[r2SCAN meta-GGA] LiEr3Ir2 (P-3m1, no. 164): formation energy = -0.82 eV/atom
[r2SCAN meta-GGA] ottemannite (Sn2S3) (Pnma): formation energy = -0.49 eV/atom [measured: formation enthalpy -254 kJ/mol (at 298 K, by Knudsen effusion)]
[HSE06 hybrid DFT] Nd2SiP (Cmcm, no. 63): formation energy = -1.31 eV/atom
[r2SCAN+U] Li2FeScSi4O12 (C2, no. 5): formation energy = -2.97 eV/atom
[r2SCAN+rVV10] WHg7As8P8 (P1, no. 1): formation energy = 0.20 eV/atom
[r2SCAN meta-GGA] Cu3Au2 (P4/m, no. 83): formation energy = -0.04 eV/atom
[r2SCAN meta-GGA] Bi2Sn2O7 (Cc): formation energy = -1.63 eV/atom
[r2SCAN meta-GGA] TiNbTc2 (Fm-3m, no. 225): formation energy = -0.52 eV/atom